Simulation summary

Ba₂TaAs₃ (#62), spin-unpolarized by r2SCAN+rVV10 => volume 31 Å³ per atom
Ta₄HgTe₂ (#139) by r2SCAN => volume 25 Å³ per atom
KLa₃NiPtTe₃ (#164) by r2SCAN+D4 => volume 31 Å³ per atom
Lu₂O₂(O₂) (#12) by r2SCAN => volume 12 Å³ per atom
LaSiTe₃ (#148) by r2SCAN+rVV10 => volume 36 Å³ per atom
CaY₄Sb₄Te (#87) by r2SCAN => volume 30 Å³ per atom
Na18MnV5Cl36 (P-1) by HSE06 => volume 23 Å³ per atom
Gd₇Cu₁₆TaO₃₂ (#5) by r2SCAN+U => volume 11 Å³ per atom
Au7Hg (R-3m) by r2SCAN => volume 18 Å³ per atom
Cs2B12H12 (Fm-3) by r2SCAN => volume 14 Å³ per atom [expt.: volume = 13.80 Å³/atom (diffraction)]
Ba₂Sr₂Bi₂I (#166) by r2SCAN+rVV10 => volume 44 Å³ per atom
Ag₂Si₂O₅ (#140) by r2SCAN => volume 16 Å³ per atom
Sr₂CuSF₃ (#129) by r2SCAN => volume 17 Å³ per atom
Rh₆InAl₄Sn (#123) by r2SCAN => volume 14 Å³ per atom
Pt₂AuSn₂Te₂ (#164) by r2SCAN => volume 24 Å³ per atom
Ba₄Ni₂Ir₃In (#10) by r2SCAN => volume 33 Å³ per atom
CaHf₈Sn₇S₂₄ (#6) by r2SCAN+rVV10 => volume 23 Å³ per atom
Cs₂Li₂BeAl₂As₄ (#72) by r2SCAN+rVV10 => volume 23 Å³ per atom
Ba₈Ga₄HfTiTe₂O₂₄ (#166) by r2SCAN => volume 14 Å³ per atom
CeIn5(BO3)6 (P-3) by r2SCAN => volume 11 Å³ per atom
La₅Ni₂Ga₂Si₄ClF (#160) by r2SCAN+rVV10 => volume 22 Å³ per atom
CuIn₁₁W₁₂O₄₈ (#12) by r2SCAN+U => volume 12 Å³ per atom
Ni₂Nb₉S₆ (#189) by r2SCAN+rVV10 => volume 18 Å³ per atom
Sr₂OsO₆ (#136) by r2SCAN => volume 16 Å³ per atom
TiAuIn (F-43m) by r2SCAN => volume 21 Å³ per atom
Sc₄HfN₅ (#87) by r2SCAN => volume 11 Å³ per atom
Ta₂Te₃ (#12) by r2SCAN+D4 => volume 27 Å³ per atom [expt.: volume = 25.83 Å³/atom (diffraction)]
RbKCu₂Te₂ (#8) by r2SCAN => volume 31 Å³ per atom
Y₂AlCr₂F₁₅ (#148) by r2SCAN => volume 14 Å³ per atom
BaSr4O5 (I4/m) by r2SCAN+rVV10 => volume 18 Å³ per atom
Cu₃Ti₂Nb₂O₁₂ (#201) by r2SCAN+U => volume 11 Å³ per atom
Cd₆ZnSb₂Te₄ (#15) by r2SCAN+rVV10 => volume 32 Å³ per atom